orthorhombic ordered CaSe₀.₈Te₀.₂ in Immm, orthorhombic / hybrid DFT (HSE06) (remark: doubtful) / electron band mass: 0.37 mₑ
orthorhombic ZrO₂ in Pbca, orthorhombic / rigid-ion Morse (force field) / mean atomic volume: 13.3 Å³ per atom [measured: ZrO2 (P21/c): volume = 11.74 Å³/atom (diffraction)]
orthorhombic Au₃Cu₅ in Cmmm, orthorhombic, under 12 GPa / PET-MAD-S 1.6 (machine-learned potential) / minimum optical phonon frequency ω_min at the Γ point (imaginary modes negative): 68.68 cm-1
rhombohedral CaNi₄O₈ in R3̄m, rhombohedral, [0001] axis strained uniaxially by -1% / DFT (r2SCAN) / strain averaged over the two transverse directions: 0.123 %
orthorhombic ScGa₂N₃ in Imm2, orthorhombic / DFT (PBEsol) / bulk modulus: 170 GPa
cubic RhPb₂ in Fm3̄m, cubic / DFT (r2SCAN) (remark: without LO-TO splitting) / top zone-centre optical mode: 124 cm-1
InAl2N3 in P3m1, +2% uniaxial strain along [0001] / PET-OMat-S (machine-learned potential) / total energy per atom referenced to zero strain: 5.071 meV atom⁻¹ / σ (uniaxial, tension positive): 6.664 GPa
tetragonal CaPdAuP₂ in I4̄m2, tetragonal / SG4 / mean atomic volume: 17.2 Å³ per atom
monoclinic Sn₂Nb₂O₇ in C2/m, monoclinic / DFT (PBEsol) / minimum optical phonon frequency ω_min at the Γ point (imaginary modes negative): 36.60 cm-1
CaMnF6 in R-3, +0.5% biaxial strain in the (0001) plane / WC / magnetic moment: 0.38 μB/atom
AgAlGeO4 in I-4 / DFT (PBEsol) / c33: 91.85 GPa / c44: 29.55 GPa / VRH Poisson's ratio: 0.355 / vL (polycrystal): 4.902 km s⁻¹ / vt (polycrystal): 2.324 km s⁻¹ / θD from the mean sound velocity: 321.5 K
SO2Cl2 in Fdd2 / r²SCAN+D3(BJ) (remark: without LO-TO splitting) / top zone-centre optical mode: 1425 cm-1
cubic SrGeF₆ in Fm3̄m, cubic / rev-vdW-DF2 / heat of formation: -3.11 eV atom⁻¹
hexagonal Ca₃CuAl₃Ge₂ in P6̄2m, hexagonal / DFT (PBEsol) / calculated band gap: 0.00 eV
rhombohedral AuInSn in R3̄m, rhombohedral / hybrid DFT (HSE06) / calculated band gap: 0.00 eV
L12 Pt3In in Pm-3m / vdW-DF3-opt1 / minimum optical phonon frequency ω_min at the Γ point (imaginary modes negative): 98.83 cm-1